First-principles data

- La2PtZnGe2 in P-6m2, neutral Pt vacancy, 24-atom cell: PBEsol N(E) within ~0.4 eV of EF 0.665 states/eV per atom
- ordered AlP0.6As0.4 in Cm, neutral Vac_As (site 2 of 2), 30-atom supercell, elemental reference states: PBEsol ΔEf 3.59 eV
- Al7GaN6P2 in P1, neutral Vac_N (site 5 of 6), 32 atoms per supercell: HSEsol (remark: doubtful) total spin magnetic moment of the cell 0.500 Bohr magnetons, maximum atom-resolved spin moment 0.105 Bohr magnetons
- L10 PtPd in P4/mmm, (101) surface, 13.5 Å film: PBEsol average distance from each atom to its closest neighbor 2.733 Å, distance between the top and bottom atomic planes of the slab 11.34 Å, shortest interatomic distance 2.713 Å
- BiV3Sb in R-3m: PBEsol (remark: doubtful: the cell and its end members may not have kept one structure) formation energy referenced to the R-3m phases of V3Sb2 and V3Bi2 21.09 meV per atom
- FeBC in P63mc, (10-10) surface plane, t_film = 4.7 Å: PBE specific surface energy 1.64 J/m²
- ordered In0.5Ga0.5As in Pm: PBEsol cell parameter a 9.912 Å, unit-cell parameter b 4.145 Å, c lattice constant 9.931 Å
- ordered Mg0.25Zn0.75O in Cm, (010) surface plane, t_film = 8.1 Å: PBEsol calculated minimum direct band gap 1.687 eV [measured: Mg0.25Zn0.75O (alloy, P63mc): band gap = 3.83 eV (film, optical absorption)]